## Na2Rh (space group Fm-3m, no. 225), under 4 GPa pressure
DFT (r2SCAN) results
volume: 21.4 Å³/atom

## HgMoO4 (space group C2/c, no. 15), +0.8% uniaxial deformation along [100]
DFT-PBEsol results
volume: 13.6 Å³/atom
experiment: unstrained HgMoO4 (C2/c): volume = 13.58 Å³/atom (diffraction)

## Te (space group P3_121, no. 152)
PET-OMAD-S (machine-learned potential) results
volume: 31.8 Å³/atom
experiment: volume = 33.94 Å³/atom (diffraction)

## MnBi2O6 (space group P-31m, no. 162)
DFT-PBEsol results
remark: not the ground state
volume: 12.4 Å³/atom